First-principles data

r2SCAN+rVV10 gives manganese ditelluride [R-3m, no. 166] (-2.4% biaxial strain in (0001), no Poisson relaxation) a near-Fermi-level density of states (DOS, window half-width ≈ 0.2 eV) of 0.404 states/eV per atom, a spin polarization P close to the Fermi level of 64.71 %, a largest local magnetic moment (spin contribution) of 3.605 Bohr magnetons, a strain energy of 9.881 meV per atom and an average in-plane normal stress (+ tensile, − compressive) of -2.512 GPa. Experimentally, unstrained MnTe2 (cubic, Pa-3) has an ordered moment of 5 μB (for Mn, 4.2 K).

MS1 predicts that tungsten monocarbide [Fm-3m, no. 225] has a formation energy of 0.47 eV/atom. Experimentally, WC (α, P-6m2) has a formation enthalpy of -9.67 kcal/mol (298.15 K).

PET-OMAD-S (machine-learned potential) gives VTiGe2 [Pmm2, no. 25] (-3% biaxial strain parallel to (100)) a cell volume per atom of 14.9 Å³ per atom.

PET-MAD-S 1.6 (machine-learned potential) gives AgCuBa2Sb2 [P-6m2, no. 187] ([11-20] axis strained uniaxially by +1%) a strain energy of 0.802 meV per atom and a σ (uniaxial, tension positive) of 0.805 GPa.

LDA predicts that Y2MgS3 [P-3m1, no. 164] has a near-Fermi-level density of states (DOS, window half-width ≈ 0.2 eV) of 0.272 states/eV per atom.

HSE06 predicts that SrGe2P2 [R-3m, no. 166] (remark: doubtful: it includes the strain energy of another functional's geometry) has a formation energy of -0.41 eV/atom.

PBEsol gives Ni6BBi2 [Fm-3m, no. 225] ([110] axis strained uniaxially by +1%) a near-Fermi-level density of states (DOS, window half-width ≈ 0.2 eV) of 0.889 states/eV per atom, a strain energy of 0.147 meV per atom and a σ (uniaxial, tension positive) of 0.496 GPa.

r²SCAN gives Ir2NiCu2Al5 [Cm] (+3% biaxial strain in the (010) plane, other dimensions held) a computed bandgap of 0.00 eV.

r²SCAN gives Al5PtNi2 [Imm2, no. 44] a mass per unit volume of 6.951 g/cm3, a mean NN distance of 2.597 Å, a lattice parameter along the a axis of 3.686 Å, a unit-cell edge length b of 3.714 Å, a unit cell dimension c of 15.61 Å and an average distance from the Pt site to its 12 nearest neighbors of 2.703 Å.

BLYP predicts that PbNi7 [P-6m2, no. 187] has a computed bandgap of 0.00 eV.

r2SCAN-L gives Sn4TeS7 [P3m1] (+1.5% biaxial strain in the (0001) plane) a computed minimum direct band gap of 1.152 eV.

PBEsol gives Fe4Ti3Mg [R-3m, no. 166] a near-Fermi-level density of states (DOS, window half-width ≈ 0.2 eV) of 0.902 states/eV per atom, a spin polarization P close to the Fermi level of -55.99 % and a largest local magnetic moment (spin contribution) of 0.579 Bohr magnetons.

PET-OMAD-S (machine-learned potential) gives ordered Mg3In0.5Al0.5 [P4/mmm, no. 123] a cell volume per atom of 21.2 Å³ per atom.

GW (G0W0@r2SCAN) gives RbScGaF7 [Imma] a median of the optical transition energies of 18.09 eV.

r²SCAN predicts that vacancy-ordered double perovskite Rb2SeBr6 has a Poisson's ratio (Hill) of 0.272, an aggregate compressional wave velocity V_P of 2.461 km s⁻¹, a transverse acoustic velocity v_T in polycrystalline form of 1.378 km s⁻¹ and a Debye temperature from elastic constants of 141.9 K.

r²SCAN gives manganese aluminum germanide [Pmmn, no. 59] (parallel magnetic moments) a near-Fermi-level density of states (DOS, window half-width ≈ 0.4 eV) of 0.363 states/eV per atom, a spin polarization P close to the Fermi level of 31.70 % and a largest local magnetic moment (spin contribution) of 2.599 Bohr magnetons. When MnAlGe (P4/nmm) is measured, the ordered moment is 1.4 μB (powder, for Mn, neutron diffraction).

HSE06 gives ordered Cd0.75Zn0.25S0.5Te0.5 [R3m, no. 160] (-0.5% biaxial strain parallel to (0001)) a lattice parameter along the a axis of 4.302 Å, a unit cell dimension c of 42.61 Å, a mass per unit volume of 5.265 g/cm3, a mean NN distance of 2.545 Å, a shortest Cd nearest-neighbour distance of 2.531 Å and a maximum first-shell Cd–neighbour separation r_max of 2.833 Å.

r²SCAN predicts that Sc4ZnAs4S [R3m, no. 160] ([11-20] axis strained uniaxially by -1.5%) has a hole conductivity effective mass (directional harmonic mean) of 1.852 m_e, a strain energy of 0.713 meV per atom and a σ (uniaxial, tension positive) of -0.544 GPa.

PBEsol gives triiron carbide [R-3c, no. 167] (up-up-down magnetic order) a mean NN distance of 1.884 Å.

r2SCAN+D3(BJ) gives Ga2B3N4As [Imm2, no. 44] a cell volume per atom of 10.3 Å³ per atom.

r2SCAN+SOC gives cadmium aluminum oxide [Imma, no. 74] (+4.5% biaxial strain parallel to (001)) a hole conductivity effective mass (directional harmonic mean) of 1.100 m_e, a strain energy of 32.34 meV per atom and an average in-plane normal stress (+ tensile, − compressive) of 10.10 GPa.

LDA+SOC gives CoIrLaO6 [P312, no. 149] (pressurized to 8 GPa) a net spin moment of 0.07 μ_B/atom.

DD-RSH-CAM predicts that 2H-tungsten(IV) telluride has a photon energy at which the absorption coefficient reaches 10 μm⁻¹ of 1.645 eV, a reflectance at 589 nm of 41.16 %, a n(589 nm) of 4.354, a k (589 nm) of 0.967, a n(193 nm) of 1.495 and a k (193 nm) of 2.437.

PBEsol gives RbIBr [Cm] (on the lattice of CsIBr) a mean NN distance of 3.101 Å and an average distance from the Rb site to its 8 nearest neighbors of 3.796 Å.